Calculated properties

- MgAl2S4 (Pc): HSE06 calculated band gap 4.84 eV; vs experimental value: MgAl2S4 (Pnma): optical gap 4.33 eV (at 13 K, by optical absorption, on a single crystal)
- CdPdTe (P4/nmm): the learned potential PET-MAD, at its own relaxed structure and not DFT's volume in a learned potential, at its own relaxed structure 22.14 Å³ per atom, formation energy in a learned potential, at its own relaxed structures -0.333 eV per atom, energy above rivals in a learned potential, at its own relaxed structures 161 meV per atom
- LiBaAs (P-6m2): r²SCAN+rVV10 formation energy -1.15 eV/atom
- K2CoO3 (Cmcm): r²SCAN+U+rVV10 calculated least direct gap 1.87 eV
- Sr2NiO2Cl2 (I4/mmm): HSE06 calculated least direct gap 3.54 eV
- CaVSiO5 (Cc): r²SCAN+U density 3.66 g/cm³, energy above competing phases -16 meV/atom
- RbBi2F7 (R-3m): r2SCAN volume 17.6 Å³/atom
- Cu2MoSe4 (I-42m): optB86b-vdW density 5.50 g/cm³, energy above competing phases 53 meV/atom
- Ac2O(CN2)2 (C2/c): PBE density 6.56 g/cm³, energy above competing phases 7 meV/atom, cohesive energy 6.53 eV/atom
- NiAl2 (P-62m): r2SCAN bulk modulus 141 GPa
- palladium(II) selenite (PdSeO3) (P21/m): DD-r²SCANH with spin-orbit coupling excess of the least direct gap over the band gap by DD-r2SCANH 0.36 eV
- Rb3SbS4 (Cmc21): r2SCAN net magnetic moment 0.00 μB/atom
- Sr2Cu3As4 (P-4m2): r2SCAN density 6.09 g/cm³, energy above competing phases 13 meV/atom, cohesive energy 3.62 eV/atom, states at Fermi level 0.18 per eV per atom
- Sn2(BO3)I (P321): HSE06 calculated band gap 2.87 eV
- cesium bromodichloride (CsBrCl2) (R-3m): PBE density 3.23 g/cm³, energy above competing phases -48 meV/atom, cohesive energy 2.36 eV/atom
- HoVRu4Ge2 (I41/amd), no spin: PBE shear modulus 84 GPa, Young's modulus 221 GPa
- RbGaMoI7 (Cmc21): r²SCAN+rVV10 calculated band gap 1.84 eV
- ordered YOBr0.5Cl0.5 (R3m): G0W0 with the Bethe-Salpeter equation (from r²SCAN) (remark: estimated for the indirect exciton, with the direct one at 5.95 eV) calculated optical gap by G0W0 and the Bethe-Salpeter equation 5.57 eV
- Na4Bi2HgO8 (P2/m): r2SCAN net magnetic moment 0.00 μB/atom
- K3LuSb2 (Ibam): r2SCAN volume 41.7 Å³/atom
- YPd2Al3 (P6/mmm): r2SCAN net magnetic moment 0.00 μB/atom
- K2NiI2Br2 (I4/mmm): r²SCAN+rVV10 largest atomic moment 1.43 μB, magnetisation 0.00 T, lead of parallel spins over the best other order -192 meV per magnetic atom
- Cs2NaBr3 (Pmmm): G0W0 with the Bethe-Salpeter equation (from r²SCAN) calculated optical gap by G0W0 and the Bethe-Salpeter equation 5.71 eV, energy of the lowest direct exciton by G0W0 and the Bethe-Salpeter equation 5.72 eV, calculated binding energy of the exciton that the optical gap counts 0.76 eV
- cesium tetrabromopalladate (Cs2PdBr4) (Cmce): r2SCAN volume 37.5 Å³/atom